Computed values

- Al2Te2BrCl in Cm: r²SCAN+rVV10 E_hull 20 meV atom⁻¹, cohesive energy of the solid 3.52 eV per atom, mass per unit volume 3.68 g/cc, SOC-corrected formation energy -0.967 eV per atom
- Na3BaSr2BiAs2 in Amm2: r²SCAN+rVV10 E_form -1.0 eV per atom
- Sc2NiRhAl4 in #38: r²SCAN number of electrons in occupied 3d states per Sc atom 1.8, occupied Sc 3d band center relative to the Fermi level -1.99 eV, number of electrons in occupied 3d states per Ni atom 8.9, occupied Ni 3d band center relative to the Fermi level -2.19 eV, number of electrons in occupied 4d states per Rh atom 8.5, occupied Rh 4d band center relative to the Fermi level -3.04 eV
- RbNiThS3 in Cmcm: r²SCAN+rVV10 average volume per atom 25 Å3/atom
- Ba2HfSe2S2 in I4/mmm: r²SCAN+rVV10 m_h (∥ ab) 1.6 m₀, hole effective mass along the c axis 0.47 m₀
- Hf4Ru3Rh in #47: r²SCAN Hf 5d contribution to N(E_F) in states per eV per Hf atom 0.38, Ru 4d contribution to N(E_F) in states per eV per Ru atom 0.36, Rh 4d contribution to N(E_F) in states per eV per Rh atom 0.65
- Sr2Cu15Ga2 in #166: r²SCAN reflectance at a wavelength of 450 nm 61 %, reflectance at a wavelength of 550 nm 67 %, reflectance at a wavelength of 633 nm 72 %, reflectance at a wavelength of 650 nm 73 %
- C18H16ClNO in #4: r²SCAN + SOC valence-band spin splitting Δ_v 0.00 meV, conduction-band spin splitting 0.00 meV
- C6H7AuN4 in #2: r²SCAN+rVV10 average volume per atom 11 Å3/atom; vs measured: volume = 12.07 Å³/atom (295 K, diffraction)
- TaNi2Ru in #139: r²SCAN average volume per atom 13 Å3/atom
- Tl3La2CeSe6 in #12: r²SCAN+rVV10 absolute value of the spin moment μ_S at the Ce site (SOC included) 1.00 Bohr magnetons, spin contribution to the total magnetic moment with SOC 0.99 μB per formula unit
- In4IBrCl2 in P2/m: r²SCAN+rVV10 shifted to the HSE06 gap zero-frequency electronic refractive index 2.66, ε_∞ 7.06, refractive index at 589 nm 2.95, birefringence Δn at long wavelengths 0.098, Δn at 589 nm 0.187, direct absorption edge (α = 1 μm⁻¹) 1.53 eV
- Mn3Co in #123: r²SCAN d ln μ/d ln V of the magnetic moment μ 0.64, bulk modulus −V(∂P/∂V) 109 GPa
- Na9Co2O7 in #29: r²SCAN+U magnetic moment 0.0 μ_B/atom
- TlTiSn2Cl8 in #2: r²SCAN+U+rVV10 effective mass of electrons 10.00 m₀
- MnZrSe3 in C2/m: r²SCAN average volume per atom 24 Å3/atom
- La4AgGeN in #63: r²SCAN number of electrons in occupied 4s states per Ge atom 1.4, occupied Ge 4s band center relative to the Fermi level -7.81 eV, number of electrons in occupied 4p states per Ge atom 3.1, occupied Ge 4p band center relative to the Fermi level -1.58 eV, number of electrons in occupied 2p states per N atom 3.9, occupied N 2p band center relative to the Fermi level -3.02 eV
- LuY7O12 in #24: r²SCAN valence-band separation E_v1 − E_v2 0.00 eV
- Mn3CrSn2(PO4)6 in #1: r²SCAN+U magnetic moment 0.0 μ_B/atom
- LiPbAuS2 in #13: r²SCAN nearest-neighbour bond length d(Au–S) 2.30 angstrom, nearest-neighbour bond length d(Li–S) 2.63 angstrom, nearest-neighbour bond length d(Pb–S) 2.91 angstrom
- Cu2FeSbO6 in P1: r²SCAN+U shifted to the HSE06 gap zero-frequency electronic refractive index 2.23, ε_∞ 4.99, refractive index at 589 nm 2.37, birefringence Δn at long wavelengths 0.129, Δn at 589 nm 0.180, V-number 9.8
- NaInP2O7 in #5: r²SCAN effective mass of electrons 0.48 m₀
- BaPt2SnSb in #11, 119Sn Mössbauer spectrum: r²SCAN Sn isomer shift relative to CaSnO3 or SnO2 1.81 mm/s, Sn quadrupole splitting 0.89 mm/s, V_zz(Sn) -10.7 ×10²¹ V/m², EFG asymmetry parameter η at the Sn site 0.21
- ScPt2Sn in #225: r²SCAN D(E_F) with spin-orbit interaction 0.48 per eV per atom
- SrThN2 in R-3m: r²SCAN number of electrons in occupied 6d states per Th atom 1.9, centroid of the occupied Th 6d PDOS (E_VBM = 0) -1.92 eV, number of electrons in occupied 5f states per Th atom 0.6, centroid of the occupied Th 5f PDOS (E_VBM = 0) -1.12 eV, number of electrons in occupied 2p states per N atom 4.2, centroid of the occupied N 2p PDOS (E_VBM = 0) -1.32 eV
- Ca2LaZn9 in #166: r²SCAN distance between nearest zinc atoms 2.62 angstrom, nearest-neighbour bond length d(Ca–Zn) 3.17 angstrom, nearest-neighbour bond length d(La–Zn) 3.17 angstrom
- Sr3Po2Se in P-3m1: r²SCAN r²SCAN energy gap without spin-orbit interaction 1.87 eV
- Sc5Co2IrIn2 in #127: r²SCAN magnetic moment 0.0 μ_B/atom
- TlGaUBr6 in #163: r²SCAN+U calculated E_gap 1.1 eV
- Ba2SrPd9 in #166: r²SCAN bulk modulus B 96 GPa
- BS2 in #14: r²SCAN+rVV10 mean Bader atomic volume of boron 4.3 Å^3, mean Bader atomic volume of sulfur 28.4 Å^3
- Hg2Ge2As3P in #5: r²SCAN+rVV10 elastic stiffness constant C44 41.8 GPa, elastic stiffness constant C55 27.7 GPa, elastic stiffness constant C66 45.9 GPa, elastic stiffness constant C15 -12.7 GPa, elastic stiffness constant C25 1.5 GPa, elastic stiffness constant C35 9.7 GPa